AM-2 (K2TiSi3O9·H2O): theory against experiment

Volume: calculated: r²SCAN 12.72 Å³/atom | lab: 12.79 Å³/atom (293 K, diffraction)
Density: calculated: r²SCAN 2.7 g/cm³ | lab: 2.701 g/cm³ (powder, calculated from X-ray cell, X-ray diffraction)